DFT results

With r²SCAN, we obtain for BiNb₃ (space group Pm3̄n, no. 223) a volume of 19.2 Å³/atom.

With r²SCAN, we obtain for ZnMgSbN₃ (space group Cm, no. 8) a volume of 13.2 Å³/atom.

Calculations on CaSiH (space group R3̄m, no. 166) with r2SCAN+rVV10 yield a volume of 17.6 Å³/atom.

With r2SCAN+rVV10, we obtain for TlCa2SbTe4 (space group P21/m) a volume of 32.8 Å³/atom.

With r2SCAN+rVV10, we obtain for Th3Pa2Sb4 (space group P63/mcm) a volume of 27.7 Å³/atom.

With r²SCAN, we obtain for OsZrSi (space group Pnma, no. 62) a volume of 16.2 Å³/atom.

Calculations on TiBaO₃ (space group P4mm, no. 99) with GGA-PBEsol yield a volume of 12.7 Å³/atom. When TiBaO3 (R3m) is measured, the volume is 12.83 Å³/atom (diffraction).

Calculations on ZrS3 (space group P21/m) with r²SCAN yield a volume of 21.7 Å³/atom.

With r2SCAN+rVV10, we obtain for WOCl₄ (space group I4, no. 79) a volume of 23.1 Å³/atom. When WOCl4 (I4) is measured, the volume is 23.94 Å³/atom (diffraction).

With r2SCAN+rVV10, we obtain for Zn₂Sr₂Br (space group P6₃/mmc, no. 194) a volume of 28.7 Å³/atom.

With HSE06+D3, we obtain for AgPS₃ (space group C2/m, no. 12) a volume of 20.1 Å³/atom. In experiments on it, the volume is 21.13 Å³/atom (diffraction).

With r2SCANh, we obtain for Be4P2Se (space group I-4m2) a volume of 14.2 Å³/atom.